[r²SCAN] trigonal Pb3C2Ge (space group No. 156), (11-20) slab, d_slab = 5.9 Å: theoretical min. direct gap = 0.587 eV
[GGA-PBE] SnSiC2 (space group I-42d), (110) surface, 8.4 Å film: theoretical min. direct gap = 0.335 eV
[GGA-PBEsol] CuPt-ordered In2PAs (space group R3m), (11-20) surface, 4.2 Å film: theoretical min. direct gap = 1.712 eV
[HSE06@PBE] rhombohedral ordered Ge0.75Si0.25 (space group No. 160), (11-20) slab, H-terminated 6.0 Å slab: theoretical min. direct gap = 2.100 eV
[HSE06@PBE] trigonal ordered Mg0.5Zn0.5Se (space group No. 156), (11-20) slab, d_slab = 8.3 Å: theoretical min. direct gap = 3.194 eV
[r2SCAN+D3(BJ)] InGaAlAs3, (100) film, about 8 Å thick ({100} on the underlying tetragonal axes), with Sb for the outermost As: theoretical min. direct gap = 0.754 eV
[GGA-PBEsol] rhombohedral GaTlZnO4 (space group No. 160), (11-20) slab, d_slab = 8.5 Å: theoretical min. direct gap = 0.631 eV
[HSE06@PBE] monoclinic ordered W0.5Mo0.5S2 (space group No. 12), 2D slab, 3 ML: theoretical min. direct gap = 2.067 eV [measured: bulk W0.5Mo0.5S2 (alloy, P63/mmc): smallest direct gap 1.92 eV (80 K, reflectance)]
[vdW-DF-C09] tetragonal InRbS2 (space group No. 122): theoretical min. direct gap = 1.967 eV
[r²SCAN] zinc-blende gallium nitride (space group No. 216), (110) slab, d_slab = 4.8 Å: theoretical min. direct gap = 1.954 eV [measured: bulk GaN (cubic, F-43m): band gap 3.3 eV]
[PBE+D3(BJ)] rhombohedral Hg2Cd2SeTe3 (space group No. 160), (11-20) slab, d_slab = 4.6 Å: theoretical min. direct gap = 1.762 eV
[HSE06@PBE] ferroelectric lithium tantalate: theoretical min. direct gap = 5.596 eV [measured: smallest direct gap 4.9 eV (298 K)]
[GGA-PBE] tetragonal TiCdCu2S4 (space group No. 121), (100) slab, d_slab = 8.2 Å: theoretical min. direct gap = 0.729 eV
[GGA-PBE] K2S (space group Fm-3m), (111) surface, 4.2 Å film: theoretical min. direct gap = 2.151 eV
[r²SCAN] CdSe, (10-10) film, about 11 Å thick: theoretical min. direct gap = 1.629 eV
[HSE] trigonal ordered Mg0.25Zn0.75O (space group No. 156): theoretical min. direct gap = 2.921 eV [measured: Mg0.25Zn0.75O (alloy, P63mc): band gap 3.83 eV (film, optical absorption)]
[SCAN] rhombohedral ordered Sc0.5Al0.5N (space group No. 166): theoretical min. direct gap = 1.958 eV
[HSE06@PBE] 3C-silicon carbide (space group No. 216), (110) slab, H-terminated 10.8 Å slab: theoretical min. direct gap = 2.845 eV [measured: bulk SiC (3C, F-43m): smallest direct gap 6.0 eV (298 K)]
[HSE06@PBE] cubic gallium phosphide, (110) slab, d_slab = 15.4 Å: theoretical min. direct gap = 2.409 eV [measured: bulk GaP (F-43m): smallest direct gap 2.76 eV (300 K)]
[TPSS] PtK2C2, slab model of the (11-20) surface, ≈10-Å-thick layer with the outermost K substituted by Cs, indices in the ordered crystal's lattice basis: theoretical min. direct gap = 0.924 eV
[GGA-PBE] Si3C (space group R3m), (11-20) surface, 3.4 Å film: theoretical min. direct gap = 1.071 eV
[LDA] GaAl5N6, slab model of the (10-10) surface, ~9 Å slab cut parallel to {11-20} of the hexagonal parent structure, with In occupying the outermost Al sites: theoretical min. direct gap = 1.216 eV
[MS2] α-quartz silica, (0001) slab, d_slab = 9.1 Å: theoretical min. direct gap = 4.131 eV [measured: bulk SiO2 (P42/mnm): optical gap 8.75 eV (single crystal, 290 K, optical absorption threshold)]
[HSE06@PBE] Sb2SSeTe (space group R3m): theoretical min. direct gap = 0.840 eV
[HSE06@PBE] tetradymite-type Bi2Se2Te: theoretical min. direct gap = 1.181 eV [measured: Bi2Se2Te (alloy, R-3m): band gap 0.25 eV (ARPES at 10-80 K)]
[HSE06@PBE] rhombohedral Ba2PCl (space group No. 166), (11-20) slab, d_slab = 11.4 Å: theoretical min. direct gap = 1.502 eV
[HSE] osmium diselenide, slab model of the (001) surface, ca. 9 Å thick, outermost selenium exchanged for sulfur: theoretical min. direct gap = 0.856 eV
[HSE06@PBE] 2H ε-gallium selenide, 2D slab, 2 ML: theoretical min. direct gap = 2.274 eV [measured: bulk GaSe (2H epsilon layered hexagonal, P-6m2): smallest direct gap 2.02 eV (300 K, optical absorption)]
[PBEsol+D3(BJ)] cubic KBH4 (space group F-43m): theoretical min. direct gap = 6.220 eV
[GGA-PBE] epsilon-GaTe (space group P-6m2), sheet, 1 layer: theoretical min. direct gap = 1.848 eV [measured: GaTe (P63/mmc): smallest direct gap 1.45 eV (film, optical transmission)]
[GLLB-SC] SnSi2Ge3 (space group I-4m2): theoretical min. direct gap = 0.460 eV
[PBE+D3(BJ)] monoclinic In5P2AsSb2 (space group No. 8), (010) slab, d_slab = 4.4 Å: theoretical min. direct gap = 1.655 eV